Computed values

## As2In5P3 (Cm), uniaxial strain ε = +1.2% along [010]
DFT (r2SCAN) results
volume: 27 Å³ per atom

## AlLa2O6Sc (I4/m)
DFT (PBE) results
remark: doubtful: it includes the strain energy of another functional's geometry
formation enthalpy: -3.4 eV/atom

## SnGeSi14 (P-42m)
DFT (PBE) results
volume: 21 Å³ per atom

## CoCu2Ni (Cmmm)
PET-OMat-S (machine-learned potential) results
lowest zone-center optical phonon frequency (negative if imaginary): 110.9 cm^-1

## FeMo2 (P-3m1), P-3m1 ordered phase, 42% dissimilar pairs
DFT (PBEsol) results
formation enthalpy: 0.1 eV/atom

## S4SbV (P-6m2), fixed SbNbS4 cell
hybrid DFT (HSE06) results
magnetic moment per atom: 0.2 μ_B/atom

## HfZr3O8 (I-42m)
DFT (PBE) results
remark: doubtful: it includes the strain energy of another functional's geometry
configurational energy (P-4m2 ordering taken as zero): 0.535 meV/atom

## Ru2S7Sr3 (C2/m), external pressure of 1 GPa
r2SCAN+rVV10 results
volume: 21 Å³ per atom

## CaSe2 (I4/mmm), +3% uniaxial strain along [001]
PBEsol+D3 results
remark: without LO-TO splitting
ω_max(Γ): 226 cm^-1

## BiGa3Hg3Li (P4mm)
DFT (PBEsol) results
density of electronic states g(E) within roughly 0.2 eV on either side of the Fermi level: 0.375 states/eV per atom

## In2NSb (P-4m2)
RPBE results
remark: doubtful: it includes the strain energy of another functional's geometry
formation enthalpy: 0.3 eV/atom

## CdFNSr (R3m)
DFT (PBEsol) results
ρ: 5.573 g/cc
mean NN distance: 2.354 angstrom
a-axis lattice constant: 3.705 angstrom
c: 17.52 angstrom
average of the 3 shortest interatomic distances from the Cd site: 2.277 angstrom

## Ta (Im-3m)
EAM (force field) results
volume: 18 Å³ per atom
lab value: volume 18.01 Å³/atom (diffraction)

## VTi2ZrN4 (P2/m), -1% biaxial strain in the (010) plane
DFT (PBE) results
magnetic moment per atom: 0.1 μ_B/atom

## CaO9Pb2Ta3 (P4/mmm)
MACE-MPA-0 (machine-learned potential) results
formation enthalpy: -2.5 eV/atom

## CaO2Sr (R-3m), uniaxial strain ε = -1.2% along [0001]
MACE-MPA-0 (machine-learned potential) results
volume: 16 Å³ per atom

## CoInNi (P3m1), +3% (0001) biaxial strain
SevenNet-l3i5 (machine-learned potential) results
E_strain: 18.06 meV/atom
⟨σ∥⟩ (tension positive): 6.769 GPa

## B2 AlPd (Pm-3m)
DFT (r2SCAN) results
a-axis lattice constant: 3.052 angstrom
ρ: 7.793 g/cc
mean NN distance: 2.643 angstrom
lab value: a = 3.05 Å (CsCl type), density 7.812 g/cm³ (cubic, phase stable above 1128 K, X-ray)

## BaHf2O6Sr (P4/mmm)
DFT (PBEsol) results
conduction-band effective mass: 0.46 m₀

## Al6AsSb5 (Pm), uniaxial strain ε = +3% along [100]
PET-MAD-S 1.6 (machine-learned potential) results
volume: 29 Å³ per atom

## CaCdZnO3 (P3m1), -4.5% biaxial strain in the (0001) plane
DFT (PBEsol) results
calculated bandgap: 0.5 eV

## CoFe2Pt5 (P4/mmm)
DFT (PBE) results
density of electronic states g(E) within roughly 0.2 eV on either side of the Fermi level: 0.759 states/eV per atom
spin polarization near the Fermi level: -21.90 %
max. atomic spin moment ms: 3.061 μ_B

## O6SnSr2Ti (Pmm2)
DFT (PBEsol) results
remark: doubtful
harmonic mean of the directional hole effective masses: 1.105 m₀

## CsCl-type InPd
PET-OMAD-S (machine-learned potential) results
volume: 17 Å³ per atom

## aluminum antimonide (AlSb)
DFT (PBE) results
volume: 30 Å³ per atom
lab value: volume 28.86 Å³/atom (diffraction)

## BiF2NiO2 (C2/c)
DFT (r2SCAN) results
magnetic moment per atom: 0.5 μ_B/atom

## arsenic telluride (As2Te3), ultrathin sheet, ε_biax = +1.6% in plane
PBE0@PBE results
calculated bandgap: 1.5 eV

## CsNi2O18P6 (C2/m)
PBE+U results
max. atomic spin moment ms: 1.740 μ_B

## Al2GeSiY2 (Amm2), external pressure of 16 GPa
optB88-vdW results
density of electronic states g(E) within roughly 0.2 eV on either side of the Fermi level: 0.265 states/eV per atom

## Pb3Zr2TiO9 (Amm2), -1.5% biaxial strain in the (001) plane
DFT (PBE) results
a-axis lattice constant: 4.031 angstrom
b-axis lattice constant: 5.732 angstrom
c: 18.18 angstrom
ρ: 7.876 g/cc
mean NN distance: 2.057 angstrom
shortest Zr nearest-neighbour distance: 1.988 angstrom

## CGe3PbSi3 (Pmm2)
LAK results
density of electronic states g(E) within roughly 0.2 eV on either side of the Fermi level: 0.184 states/eV per atom

## Br6Cs2MgPb (Pmm2)
SevenNet-l3i5 (machine-learned potential) results
remark: without LO-TO splitting
ω_max(Γ): 261 cm^-1